DFT results

Q: What does PBE give for TaSiC2 (R-3m)?
A: The near-Fermi-level density of states (DOS, window half-width ≈ 0.2 eV) is 0.257 states/eV per atom and the average Fermi velocity is 6.689 10⁵ m/s.

Q: What does PBEsol give for tetragonal YRh2Si2 (I4/mmm)?
A: The formation energy from the elements is -1.2 eV atom⁻¹.

Task: estimate the PET-OMAD-S (machine-learned potential) result for rhombohedral Ru4GeSi3 (R3).
Answer: mean atomic volume 13 Å^3/atom

Task: estimate the PET-OMat-S (machine-learned potential) result for cuprite (red copper oxide) (+1% (001) biaxial strain).
Answer: E_strain -0.233 meV/atom and mean in-plane stress σ_∥ (positive = tensile) -0.221 GPa

Task: estimate the PET-OMAD-S (machine-learned potential) result for tetragonal CaRh2Si2 (I4/mmm).
Answer: stiffness matrix element C44 70.69 GPa, ν (Hill average) 0.258, longitudinal acoustic velocity (polycrystalline average) 5.986 km s⁻¹, shear sound speed (polycrystalline) 3.418 km s⁻¹ and Debye temperature Θ_D from the average sound velocity 446.0 K

Q: What does r2SCAN+D4 give for zinc-blende boron monophosphide ([110], [001] shear strain component = +3.38%)?
A: The hole conductivity effective mass (directional harmonic mean) is 0.279 mₑ, the E_strain is 8.319 meV/atom and the τ is 6.856 GPa.

Q: What does PBEsol give for tetragonal diplatinum silicide (P = 6 GPa)?
A: The mean atomic volume is 15 Å^3/atom.
When Pt2Si (I4/mmm) at ambient pressure is measured, the volume is 15.49 Å³/atom (diffraction).

Q: What does PBEsol give for tetragonal SrCa2NSb (P4/mmm)?
A: The formation energy from the elements is -1.1 eV atom⁻¹.

Q: What does PBEsol give for tetragonal TiCd (P4/nmm) (+2% (001) biaxial strain)?
A: The (001) out-of-plane strain is -2.197 %.

Q: What does PBE give for cubic GeIn (Pm-3m) (in the unit cell of PdIn)?
A: The theoretical electronic band gap is 0.0 eV.

Q: What does r2SCAN+rVV10+SOC give for hexagonal Cu2AgSn (P-6m2)?
A: The theoretical electronic band gap is 0.0 eV.

Task: estimate the PBE+D3 result for BN (F-43m).
Answer: electron effective mass m* 0.39 mₑ

Task: estimate the PBEsol result for cubic ZrPtGe (F-43m) (+2% (111) biaxial strain).
Answer: bulk modulus B_0 142 GPa

Task: estimate the MS2 result for α-calcium metal.
Answer: near-Fermi-level density of states (DOS, window half-width ≈ 0.2 eV) 1.018 states/eV per atom and average Fermi velocity 4.303 10⁵ m/s

Task: estimate the r2SCAN result for δ-AuSn.
Answer: phonon contribution to the basal-plane electrical resistivity at 300 K 10.88 micro-ohm cm, phonon-limited resistivity along the c axis at 300 K 15.14 micro-ohm cm, electron-phonon interaction constant lambda 0.547 and electronic mean free path at T = 300 K 9.683 nm
Experimentally, AuSn (P63/mmc) has a resistivity of 10 μΩ cm (nickel arsenide structure, 298 K, approximate).

Task: estimate the PBEsol result for rhombohedral RbO3Br (R3m) (-0.5% (0001) biaxial strain).
Answer: lowest zone-center optical phonon frequency (negative if imaginary) 75.52 cm-1